Formula, Symmetry, measured, Method, Atomic volume [Å^3/atom]
ZrTa3Fe8, R3m, -, r2SCAN meta-GGA, 13.8
V3Ni4As4, Pm, -, r2SCAN meta-GGA, 14.0
Cs4SnCl6, R-3c, -, r2SCAN+rVV10, 36.6
Na3Tb3ZrS8, R-3m, -, r2SCAN meta-GGA, 23.8
Y2V2Co15, R-3m, -, r2SCAN meta-GGA, 12.8
K-struvite (KMgPO4·6H2O), -, volume = 9.47 Å³/atom (diffraction), r2SCAN+rVV10, 9.2
RbPu2F8, C2/m, -, r2SCAN+U, 15.7
Cs2PbTeSe, P2_1/m, -, r2SCAN+rVV10, 47.9
BaCo10As6, Pnma, volume = 14.82 Å³/atom (diffraction), r2SCAN meta-GGA, 14.7
LiLaF4, I4_1/a, -, r2SCAN meta-GGA, 13.7
Na2Ti9O19, C2/m, -, r2SCAN meta-GGA, 11.6
Y5Te8, C2/m, -, r2SCAN+rVV10, 35.6
NiPd3Sb2, Ibam, -, r2SCAN meta-GGA, 17.2
Rb3ReH8, I-42m, -, r2SCAN meta-GGA, 14.8
TiW8, I4/mmm, -, r2SCAN meta-GGA, 15.9
C12H9Cl4N2O2, P-1, -, r2SCAN+rVV10, 11.2
Rb2HgSnSe4, I-42m, -, r2SCAN+rVV10, 30.0
NaPbTaO5, C2/c, -, r2SCAN meta-GGA, 14.6
C4H12AlLi, P2_1/c, "volume = 9.75 Å³/atom (100 K, diffraction)", r2SCAN+rVV10, 9.1
Rb2NiP2, Cmcm, -, r2SCAN+rVV10, 26.2
Na2PbTcCl8, P2/m, -, r2SCAN+rVV10, 26.2
MgNb2B6, P6/mmm, -, r2SCAN meta-GGA, 9.2
LaIrAuSn2, P4/nmm, -, r2SCAN meta-GGA, 23.1
Tl2Cu2PuS4, C2/m, -, r2SCAN meta-GGA, 22.6
Ba2HoOsO6, Fm-3m, -, r2SCAN meta-GGA, 14.6
CsAgCdBr4, P2_1/m, -, r2SCAN+rVV10, 33.2
La6Te3SeS2, C2/m, -, r2SCAN+rVV10, 29.8
CaZn4Si3, P4/mmm, -, r2SCAN meta-GGA, 17.4
Rh2AgB, R-3m, -, r2SCAN meta-GGA, 13.0
Sc4RhIr3, I4/mmm, -, r2SCAN meta-GGA, 16.6
TiNb5Mn6, Immm, -, r2SCAN meta-GGA, 14.0
Ra2NpCmO6, C2/m, -, r2SCAN meta-GGA, 17.5